Simulation summary

crystal; symmetry; system; theory; volume [Å³ per atom]; observed
rhombohedral InYN2; R-3m; at 3 GPa; GGA-PBEsol; 13.2; -
cubic silver (Ag); Im-3m; -; r²SCAN; 17.5; Ag (Fm-3m): volume 17.05 Å³/atom (293 K, diffraction)
orthorhombic InB3N3As; Pmm2; -; PBE+D3(BJ); 18.5; -
hexagonal molybdenum mononitride (MoN); P63/mmc; -1.6% (0001) biaxial strain; PET-OMAD-S (machine-learned potential); 9.6; unstrained MoN (P63mc): volume 10.01 Å³/atom (diffraction)
tetragonal ordered HfSi1.5Ge2.5; I-4m2; -; GGA-PBEsol; 23.8; -
tetragonal AlGaIn2Sb4; P-4m2; +1% uniaxial deformation along [001]; r²SCAN; 32.2; -
rhombohedral SnPbSTe; R3m; -; GGA-PBEsol; 28.2; -
BaSrHfNbO6; F-43m; -; SevenNet-0 (machine-learned potential); 14.3; -
rutile niobium dioxide; P42/mnm; -; r²SCAN; 11.8; NbO2 (I41/a): volume 11.69 Å³/atom (diffraction)
orthorhombic NiFeB2; Amm2; -; GGA-PBEsol; 7.8; -
monoclinic Ti5CN4; C2/m; -3% (001) biaxial strain; MACE-MPA-0 (machine-learned potential); 9.2; -
rocksalt hafnium nitride; Fm-3m; -; rev-vdW-DF2; 11.5; volume 11.53 Å³/atom (diffraction)
MgZnO2; Cm; -; rigid-ion Morse (force field); 11.8; -
monoclinic Bi4SSeTe4; C2/m; at 4 GPa; PBE+D3(BJ); 28.8; -
trigonal ordered Cd0.75Zn0.25Se; P3m1; -1.5% (0001) biaxial strain; GGA-PBE; 27.4; -
tetragonal tantalum arsenide (TaAs); I41md; -; r²SCAN; 17.4; -
trigonal Ge7Si5; P3m1; -; Tersoff (force field); 21.5; -
SnHfO4; P-421m; +1.5% uniaxial strain along [110]; GGA-PBEsol; 12.4; -
CdZnS2; P3m1; +1% biaxial strain in the (0001) plane; GGA-PBEsol; 22.1; -
orthorhombic ordered Sn0.5Ge0.25Si0.25; Pmm2; +2% (001) biaxial strain; PET-OMat-S (machine-learned potential); 29.5; -
trigonal Ga2InB3N6; P3m1; at 1.5 GPa; PET-MAD-S 1.6 (machine-learned potential); 9.2; -
Ti4MoN5; R-3m; -; GFN1-xTB (tight binding); 9.6; -
CdHg3Zn2S6; P3m1; -; GGA-PBE; 24.5; -
Sc2O3; C2/m; -; rigid-ion Morse (force field); 12.2; Sc2O3 (Ia-3): volume 11.89 Å³/atom (296 K, diffraction)